| crystal | space group | measured | functional | Reuss bulk modulus at 300 K by PBEsol [GPa] |
|---|---|---|---|---|
| ε-iron monosilicide | - | bulk modulus = 178 GPa (X-ray diffraction in a diamond anvil cell) | PBEsol, Reuss's bound at 300 K | 230.2 |
| Sc7Ge2Te2 | Imm2 | - | PBEsol, Reuss's bound at 300 K | 75.9 |
| cadmium carbodiimide | No. 166 | - | PBEsol, Reuss's bound at 300 K | 85.1 |
| thallium gallium ditelluride | No. 140 | - | PBEsol, Reuss's bound at 300 K | 24.5 |